Simulation summary

Formula & Symmetry & System & Theory & Remark & Average volume per atom [Å³/atom] & lab value \\
\hline
Y$_2$O$_2$Se & P$\bar{3}$m1, No. 164 & uniaxial strain ∥ [0001]: +1% & DFT (PBE) & - & 17.6 & - \\
B2 AgF & - & - & SCAN & - & 13.1 & AgF (Fm-3m): volume = 14.89 Å³/atom (diffraction) \\
Sr$_2$H$_2$ClBr & P4mm, No. 99 & uniaxial strain ∥ [100]: -0.8% & DFT (LDA) & - & 19.1 & - \\
In4Sb3P & P-43m & - & PET-OMAD-S (machine-learned potential) & - & 32.1 & - \\
Ga$_3$InP$_4$ & R3m, No. 160 & uniaxial strain ∥ [1$\bar{1}$00]: +2.4% & DFT (PBE) & - & 22.5 & - \\
PbZrSrBaO$_6$ & Pmmm, No. 47 & - & MACE-MPA-0 (machine-learned potential) & - & 15.6 & - \\
Zn$_2$CdS$_3$ & P3m1, No. 156 & +1.2% equibiaxial strain in (0001) & DFT (LDA) & - & 20.5 & - \\
MnP-type CrP & Pnma, No. 62 & - & MACE-MPA-0 (machine-learned potential) & - & 12.2 & volume = 12.47 Å³/atom (diffraction) \\
Sc$_2$YLaO$_6$ & P$\bar{3}$m1, No. 164 & - & DFT (LDA) & - & 13.6 & - \\
SnSi$_4$C$_5$ & I$\bar{4}$, No. 82 & 12 GPa & GFN1-xTB (tight binding) & - & 11.0 & - \\
RuZrBa$_2$O$_6$ & Fm$\bar{3}$m, No. 225 & - & SevenNet-l3i5 (machine-learned potential) & - & 14.3 & - \\
rock-salt RbF & Fm$\bar{3}$m, No. 225 & - & DFT (PBE) & - & 23.7 & volume = 22.43 Å³/atom (diffraction) \\
TiHfLaNaO$_6$ & F$\bar{4}$3m, No. 216 & - & DFT (r2SCAN) & - & 12.5 & - \\
Mg2ZrTiO6 & P4/mmm & at 5 GPa, started as P4/mmm & DFT (LDA) & - & 11.7 & - \\
MgAlCH & P4/mmm & -0.75% uniaxial strain along [110] & SevenNet-0 (machine-learned potential) & doubtful: it relaxed to a cell whose proportions differ from the given one's by over 8% & 9.6 & - \\
SnSi$_2$O$_6$ & C2, No. 5 & -2.4% equibiaxial strain in (001) & rigid-ion Morse (force field) & doubtful: it relaxed to a cell whose proportions differ from the given one's by over 8% & 14.2 & - \\
Sn$_5$InMn$_6$Tm & P$\bar{6}$m2, No. 187 & - & DFT (PBE) & - & 17.8 & - \\
RbBr2F & P4/mmm & - & DFT (PBE) & - & 31.8 & - \\
PdLiO$_6$Cl & P312, No. 149 & - & PET-OMAD-S (machine-learned potential) & - & 10.5 & - \\
Co$_4$V$_4$N & Imm2, No. 44 & uniaxial strain ∥ [010]: -3% & PET-OMat-S (machine-learned potential) & - & 11.1 & - \\
ScZnTlC2 & P-4m2 & - & RPBE & - & 18.4 & - \\
ZnSiO3 & Imm2 & -2% uniaxial strain along [010] & PET-OMAD-S (machine-learned potential) & - & 8.6 & unstrained ZnSiO3 (C2/c): volume = 11.05 Å³/atom (diffraction) \\
FeB-type TiSi & - & uniaxial strain ∥ [010]: -1% & DFT (LDA) & - & 14.1 & - \\
Ni$_2$Co$_2$SiGe$_3$ & Pm, No. 6 & - & DFT (LDA) & - & 12.2 & - \\